DFT results

At the WC level, defect chalcopyrite HgAl2Se4 (I-4) (-3% biaxial strain in the (110) plane) shows a calculated smallest valence-to-conduction band gap at the same k-point of 1.244 eV. At the r2SCAN level, ZnSiN2 (R3m) (+2.4% biaxial strain in the (0001) plane) shows a calculated smallest valence-to-conduction band gap at the same k-point of 0.829 eV. According to PBE0@PBE, SnHfS4 (#74) has a calculated smallest valence-to-conduction band gap at the same k-point of 1.694 eV. According to PBE+D3, MgLaLuSe4 (I4mm) has a calculated smallest valence-to-conduction band gap at the same k-point of 1.571 eV. At the PBE+U level, ordered CuGa0.5Al0.5O2 (#164) shows a calculated smallest valence-to-conduction band gap at the same k-point of 2.900 eV. At the GW (G₀W₀@PBE) level, cubic PbCsBr3 (applied [110]–[001] shear of +4.5%) shows a calculated smallest valence-to-conduction band gap at the same k-point of 2.466 eV. At the PBE level, Ge2AlTaO6 (#225) shows a calculated smallest valence-to-conduction band gap at the same k-point of 2.073 eV. At the HSEsol level, Ga3PAs2 (P3m1) shows a calculated smallest valence-to-conduction band gap at the same k-point of 1.685 eV. According to HSE06, Zn5CdS6 (#156) (ε_biax = +3% in the (0001) plane) has a calculated smallest valence-to-conduction band gap at the same k-point of 2.929 eV. According to PBEsol, ordered AlSb0.5As0.5 (#115) has a calculated smallest valence-to-conduction band gap at the same k-point of 0.619 eV. At the HSE06@PBE level, ordered GeS0.5Se0.5 (#6) (ε_biax = +3% in the (001) plane) shows a calculated smallest valence-to-conduction band gap at the same k-point of 1.746 eV. As measured, unstrained GeS0.5Se0.5 (alloy, Pnma) has a smallest direct gap of 1.38 eV (polarised absorption and photoreflectance). According to r2SCAN, PdF2-type MgF2 (under 10 GPa) has a calculated smallest valence-to-conduction band gap at the same k-point of 8.609 eV. Experiment gives MgF2 (P42/mnm) at ambient pressure a band gap of 12.2 eV. At the GW (G₀W₀@LDA) level, TiCaO3 (#221) (lattice fixed to that of PbTiO3) shows a calculated smallest valence-to-conduction band gap at the same k-point of 3.875 eV. As measured, unstrained TiCaO3 (orthorhombic perovskite, Pnma) has a smallest direct gap of 3.5 eV (Gamma-Gamma, approximate). At the PBE0 level, Ga3SbAs2 (#156) shows a calculated smallest valence-to-conduction band gap at the same k-point of 0.733 eV. According to HSE06, SnZrO4 (#65) (ε_biax = -2% in the (010) plane) has a calculated smallest valence-to-conduction band gap at the same k-point of 4.190 eV. According to PW91, YLaO3 (#164) (ε_biax = -0.5% in the (10-10) plane) has a calculated smallest valence-to-conduction band gap at the same k-point of 3.962 eV.